| crystal | symmetry | case | method | remark | result | measured |
|---|---|---|---|---|---|---|
| zinc(II) oxide | #216 | - | CHGNet 0.3.0 (machine-learned potential) | without LO-TO splitting | top zone-centre optical mode 336 cm^-1 | ZnO (P63mc): highest zone-centre phonon 551.7 cm⁻¹ (single crystal, 10 K, inelastic neutron scattering) |
| Ca<sub>2</sub>ClF<sub>3</sub> | #160 | - | SevenNet-0 (machine-learned potential) | - | Hill shear modulus 22.72 GPa; VRH Young's modulus 58.99 GPa; elastic constant C<sub>11</sub> 89.09 GPa; elastic constant C<sub>12</sub> 34.73 GPa; elastic constant C<sub>13</sub> 32.67 GPa; elastic constant C<sub>33</sub> 65.69 GPa | - |
| barium selenide | #225 | with the lattice vectors of BaTe | PET-OMat-S (machine-learned potential) | - | bulk modulus K 14 GPa | unstrained BaSe (rock-salt, Fm-3m): bulk modulus 36 GPa |
| cubic BZO | #221 | -2.4% [001] uniaxial strain | PBEsol | - | strain-induced change in total energy 8.533 meV/atom; uniaxial stress (+ tensile, − compressive) -7.802 GPa | - |
| Lu4In4AlGaN10 | Pm, no. 6 | - | PBEsol | doubtful | hole effective mass m<sub>h</sub>* harmonically averaged over directions 0.703 m0 | - |
| ILi<sub>3</sub>S | #146 | - | PBE | - | formation energy from the elements -1.28 eV atom⁻¹ | - |
| Hf<sub>3</sub>O<sub>8</sub>Zr | #10 | - | MACE-MPA-0 (machine-learned potential) | - | wavenumber of the lowest-lying optical phonon at the Brillouin zone centre (negative if imaginary) 79.15 cm^-1 | - |
| NbS<sub>4</sub>V | #65 | - | r2SCAN | - | density of states within about 0.2 eV of the Fermi energy 0.635 states/eV per atom | - |
| Cd<sub>3</sub>Mg<sub>2</sub>Te<sub>5</sub> | #160 | uniaxial ε_[0001] = +2%, ε<sub>⊥</sub> = 0 | PBEsol | - | hole effective mass m<sub>h</sub>* harmonically averaged over directions 0.242 m0; strain-induced change in total energy 2.362 meV/atom; uniaxial stress (+ tensile, − compressive) 1.227 GPa | - |
| FeCo2Ni | P4/mmm | - | PBEsol | - | formation energy from the elements -0.02 eV atom⁻¹ | - |
| tantalum dioxychloride | #123 | - | r2SCAN | - | formation energy from the elements -2.47 eV atom⁻¹ | - |
| CTeZn<sub>3</sub> | #47 | with the lattice vectors of Zn<sub>3</sub>CSe | LDA | - | mean nearest-neighbour distance 2.110 angstrom; mean Te-site bond distance (CN = 4) 2.552 angstrom | - |
| beta-brass (CuZn) | - | - | r2SCAN | - | density of states within about 0.2 eV of the Fermi energy 0.236 states/eV per atom; mean magnitude of the group velocity on the Fermi surface 14.06 10⁵ m/s | - |
| Al<sub>2</sub>Si<sub>2</sub>Y | #164 | - | PBEsol | - | formation energy from the elements -0.41 eV atom⁻¹ | - |
| O<sub>4</sub>TiV | #119 | external pressure of 16 GPa | PBEsol | - | density of states within about 0.2 eV of the Fermi energy 0.413 states/eV per atom; degree of spin polarisation around E<sub>F</sub> 77.60 %; maximum local spin moment 0.578 μB | - |
| GeSe<sub>2</sub>Sn | #31 | - | r2SCAN+rVV10 | - | theoretical E<sub>g</sub>^dir 1.026 eV | - |
| half-Heusler BiNiY | - | - | LDA | - | cell volume per atom 21.2 A^3/atom | - |
| MnFe2Pt4Ni5 | Pmmm | - | r2SCAN | - | net spin moment 1.32 μB per atom | - |
| In2PAs | P-4m2 | at 1 GPa | SevenNet-l3i5 (machine-learned potential) | - | wavenumber of the lowest-lying optical phonon at the Brillouin zone centre (negative if imaginary) 59.82 cm^-1 | - |
| Ni2In-type Cu<sub>2</sub>In | - | external pressure of 10 GPa | PBE | - | density of states within about 0.2 eV of the Fermi energy 0.167 states/eV per atom | - |
| HfTi3Si8 | C222 | - | PET-MAD-S 1.6 (machine-learned potential) | - | bulk modulus K 129 GPa | - |
| AlAs<sub>3</sub>Ga<sub>2</sub> | #119 | - | AM05 | - | hole effective mass m<sub>h</sub>* harmonically averaged over directions 0.129 m0; Hill shear modulus 42.35 GPa; VRH Young's modulus 105.3 GPa; ν<sub>H</sub> 0.243; empirical Vickers hardness estimate 6.395 GPa | - |
| strontium gallium tantalate | #87 | -3% [001] uniaxial strain | PBEsol | - | total (electronic + ionic) dielectric constant 30.4 | unstrained Sr2GaTaO6 (phase not stated): static permittivity 27 (ceramic, microwave frequency) |
| IrCo3Si4 | R3 | - | r2SCAN | - | Hill shear modulus 108.9 GPa; VRH Young's modulus 285.1 GPa; elastic constant C<sub>11</sub> 387.5 GPa; elastic constant C<sub>12</sub> 172.5 GPa; elastic constant C<sub>13</sub> 173.1 GPa; elastic constant C<sub>33</sub> 431.8 GPa | - |
| tantalum(V) oxide | #25 | -0.5% [100] uniaxial strain | MACE-MPA-0 (machine-learned potential) | doubtful | cell volume per atom 12.7 A^3/atom | unstrained Ta2O5 (Pmmm): volume 12.73 Å³/atom (diffraction) |
| B2 RhAl | Pm-3m | - | PBEsol | - | density of states within about 0.2 eV of the Fermi energy 0.266 states/eV per atom; mean magnitude of the group velocity on the Fermi surface 5.735 10⁵ m/s; direction-averaged Drude plasma frequency 4.934 eV; directionally averaged resistivity–mean free path product 16.91 10⁻¹⁶ Ω m² | - |
| Cd<sub>3</sub>HgTe<sub>4</sub> | #8 | biaxially strained by -1% in the (010) plane | PBEsol | - | a-axis length 16.85 angstrom; lattice parameter b 4.642 angstrom; unit cell dimension c 7.863 angstrom; mass per unit volume 6.397 g/cc; mean nearest-neighbour distance 2.801 angstrom; shortest Te nearest-neighbour distance 2.798 angstrom | - |
| RbTe<sub>2</sub>Tl | #194 | - | r2SCAN+SOC | doubtful | density of states within about 0.2 eV of the Fermi energy 0.179 states/eV per atom | - |
| hcp metallic rhodium | #194 | - | rSCAN | - | density of states within about 0.2 eV of the Fermi energy 1.671 states/eV per atom; mean magnitude of the group velocity on the Fermi surface 3.835 10⁵ m/s | - |
| AlIn<sub>3</sub>P<sub>4</sub> | #215 | - | HSE06@PBE | - | theoretical band gap E<sub>g</sub> 1.99 eV | AlIn3P4 (alloy, P63mc): band gap 2.05 eV (nanostructure, 300 K, cathodoluminescence) |
| Cs<sub>4</sub>H<sub>4</sub>O<sub>16</sub>SSe<sub>3</sub> | #1 | - | MACE-MPA-0 (machine-learned potential) | - | cell volume per atom 18.7 A^3/atom | - |
| Mg<sub>4</sub>S<sub>2</sub>Te<sub>3</sub>Zn | #160 | - | PET-OMat-S (machine-learned potential) | without LO-TO splitting | top zone-centre optical mode 358 cm^-1 | - |